DFT results

Within PBE+U, Ba1 Co1 F7 Sc1 (C2/c) is found to have a length of lattice vector a of 9.663 angstrom, a b-axis length of 9.692 angstrom, a unit-cell parameter c of 7.767 angstrom and an interaxial angle β in the conventional cell of 126.5 °.

Within DFT (PBEsol), Mg3S2Se (P3m1) (at 3 GPa) is found to have a length of lattice vector a of 3.992 angstrom, a unit-cell parameter c of 9.798 angstrom, a crystal density of 2.653 g/cm^3, an average nearest-neighbour interatomic distance of 2.425 angstrom and an average distance from the Mg site to its 4 nearest neighbors of 2.447 angstrom.

Within DFT (PBE), Al1 Ni1 (R-3m) (biaxially strained by -0.8% in the (0001) plane) is found to have a length of lattice vector a of 2.709 angstrom, a unit-cell parameter c of 11.76 angstrom, a crystal density of 5.712 g/cm^3, an average nearest-neighbour interatomic distance of 2.507 angstrom, a minimum first-shell distance around Al of 2.507 angstrom and a first-shell Al bond distance (max.) of 2.709 angstrom. In the lab, unstrained Al1 Ni1 (Pm-3m) shows a density of 5.9 g/cm³ (298 K).

Within DFT (PBEsol), t-ZrO2 (P = 1.5 GPa) is found to have a length of lattice vector a of 3.579 angstrom, a unit-cell parameter c of 5.156 angstrom, a crystal density of 6.194 g/cm^3, an average nearest-neighbour interatomic distance of 2.076 angstrom, a minimum first-shell distance around Zr of 2.076 angstrom and a first-shell Zr bond distance (max.) of 2.076 angstrom. In experiments on ZrO2 (P42/nmc) at ambient pressure, a = 3.592, c = 5.179 Å (diffraction). In experiments on ZrO2 (tetragonal, P42/nmc) at ambient pressure, the density is 6.1 g/cm³ (theoretical density).

As1 B2 Ga2 N3 (Pmm2) (P = 4 GPa) was studied in rVV10, where its length of lattice vector a equals 3.082 angstrom, its b-axis length equals 6.406 angstrom, its unit-cell parameter c equals 5.402 angstrom, its crystal density equals 4.328 g/cm^3, its average nearest-neighbour interatomic distance equals 1.718 angstrom and its minimum first-shell distance around B equals 1.479 angstrom.

Ba2 O6 Pb1 Zr1 (I4/m) (biaxially strained by -0.8% in the (001) plane) was studied in DFT (PBEsol), where its length of lattice vector a equals 5.896 angstrom, its unit-cell parameter c equals 8.549 angstrom, its crystal density equals 7.478 g/cm^3, its average nearest-neighbour interatomic distance equals 2.221 angstrom, its minimum first-shell distance around O equals 2.071 angstrom and its first-shell O bond distance (max.) equals 2.187 angstrom.

Within DFT (PBEsol), YTaO4 (P-4m2) (at 4.5 GPa) is found to have a length of lattice vector a of 3.535 angstrom, a unit-cell parameter c of 5.276 angstrom, a crystal density of 8.406 g/cm^3, an average nearest-neighbour interatomic distance of 2.095 angstrom, a minimum first-shell distance around Ta of 2.022 angstrom and a first-shell Ta bond distance (max.) of 2.245 angstrom. When YTaO4 (phase not stated) at ambient pressure is measured, the density is 7.5 g/cm³ (Nb-activated phosphor).

Within r2SCAN+D3(BJ), CuSn3O4 (P4mm) (+0.8% biaxial strain in the (001) plane) is found to have a length of lattice vector a of 3.833 angstrom, a unit-cell parameter c of 8.960 angstrom, a crystal density of 6.100 g/cm^3, an average nearest-neighbour interatomic distance of 2.123 angstrom, a minimum first-shell distance around Sn of 2.215 angstrom and a first-shell Sn bond distance (max.) of 2.239 angstrom.